Calculated properties

compound, symmetry, case, method, remark, result, measured
RuPt, "R-3m, no. 166", -, LDA, -, cell volume per atom 14 A^3/atom, -
Mo2As2O, "R-3m, no. 166", +3% uniaxial strain along [0001], r2SCAN, -, density of states within about 0.2 eV of the Fermi energy 0.744 states/eV per atom; strain energy 8.993 meV atom⁻¹, -
Hf2Zr2TiN5, "R-3m, no. 166", -1% biaxial strain in the (0001) plane, PBEsol, -, cell volume per atom 11 A^3/atom, -
VTiSi2, "Pmmm, no. 47", on the lattice of HfTiSi2, PBE, -, density of states within about 0.2 eV of the Fermi energy 0.905 states/eV per atom; average Fermi velocity 3.052 10⁵ m/s, -
Ga2Al2PSb3, Pm, -, PBEsol, -, theoretical bandgap energy 0.0 eV, -
GeSi2O6, "C222, no. 21", -0.5% uniaxial strain along [001], PBE0, -, theoretical bandgap energy 7.4 eV, -
Hf2ZrS3Se3, -, "freestanding sheet, +0.5% uniaxial strain along a shortest lattice vector", PBEsol, -, "hole effective mass (harmonic mean over directions) 0.191 mₑ; strain energy 0.198 meV atom⁻¹; σ2D (uniaxial, tensile positive) 0.370 N/m", -
cubic ZnS, -, +2.25% shear strain between [001] and [110], PET-MAD-S 1.6 (machine-learned potential), without LO-TO splitting, highest phonon wavenumber at q = 0 (without LO–TO splitting) 280 1/cm, unstrained ZnS (F-43m): highest zone-centre phonon 276.9 cm⁻¹ (inelastic neutron scattering at room temperature)
La2CuMn3Ge4, P-4m2, -, PBE, -, total magnetic moment per atom 0.3 Bohr magnetons per atom, -
YSc2AlN4, "I4/mmm, no. 139", "+3% uniaxial strain along [100], other dimensions held", LAK, -, CBM effective mass 0.33 mₑ, -
CaB2SnO6, "R-3, no. 148", at 4 GPa, PBE, -, cell volume per atom 11 A^3/atom, CaB2SnO6 (R-3) at ambient pressure: volume 10.96 Å³/atom (diffraction)
TiV2NbSi8, Pmm2, -, revTPSS, -, density of states within about 0.4 eV of the Fermi energy 0.507 states/eV per atom, -
TaNbV2O10, Pm, "+2.4% biaxial strain in the (100) plane, other dimensions held", r2SCAN, without LO-TO splitting, highest phonon wavenumber at q = 0 (without LO–TO splitting) 957 1/cm, -
In4GaAl2P7, R3m, -, SevenNet-0+D3(BJ) (machine-learned potential), -, bulk modulus 72 GPa, -
ordered WS1.75Se0.25, "P3m1, no. 156", "-3% uniaxial strain along [11-20], other dimensions held", rev-vdW-DF2, -, avg. NN distance rNN 2.412 Å; shortest S–X distance (X in the first shell) 2.397 Å; longest S bond length in the first coordination shell 2.423 Å, -
CdMg4S5, R3m, -, PBEsol, -, cell volume per atom 23 A^3/atom, -